formula & symmetry & case & method & result & experimental value \\
\hline
SiO$_2$ & P6$_2$22 & uniaxial [0001] strain of +2% & DFT-r2SCAN & atomic volume 14 Å³/atom & unstrained SiO2 (P6222): volume 13.23 Å³/atom (diffraction) \\
NaAlH$_4$ & I4$_1$/a & -1.5% biaxial strain parallel to (001) & GW (G0W0@PBE) & theoretical band gap 7.0 eV & - \\
Ge$_2$PBr & - & two-dimensional crystal, under an in-plane biaxial strain of +1% & DFT (LDA) & theoretical direct band gap 1.152 eV & - \\
orthorhombic RuTe$_2$ & - & - & PET-MAD-S 1.6 (machine-learned potential) & minimum optical phonon frequency ω$_{min}$ at the Γ point (imaginary modes negative) 104.6 cm^-1 & - \\